Calculations on calcite CaCO3 with r²SCAN+rVV10 yield a cell volume per atom of 12.1 A^3/atom. Measurements on it find a volume of 12.25 Å³/atom (295 K, diffraction).
With r²SCAN+rVV10, we obtain for Ag2Se in Pnma, No. 62 a cell volume per atom of 19.9 A^3/atom. Experiment gives Ag2Se (P212121) a volume of 19.86 Å³/atom (290 K, diffraction).
Calculations on BiCuO2 in P21/m with vdW-DF3-opt2 yield a cell volume per atom of 16.3 A^3/atom.
Calculations on Ta3AlC4 in Pm-3m with r²SCAN yield a cell volume per atom of 10.8 A^3/atom.
Calculations on α-MnMoO4-type VCrO4 with r²SCAN+U yield a cell volume per atom of 11.8 A^3/atom. In experiments on it, the volume is 11.66 Å³/atom (293 K, diffraction).
Calculations on Sn2Bi2Te5 in P-3m1, No. 164 with HSE06 yield a cell volume per atom of 34.7 A^3/atom.
With r²SCAN, we obtain for Fe17Re12 in I-43m, No. 217 a cell volume per atom of 13.7 A^3/atom.
Calculations on WCoB in Pnma with r²SCAN yield a cell volume per atom of 10.1 A^3/atom. In the lab, WCoB (Pnma) shows a volume of 10.20 Å³/atom (diffraction).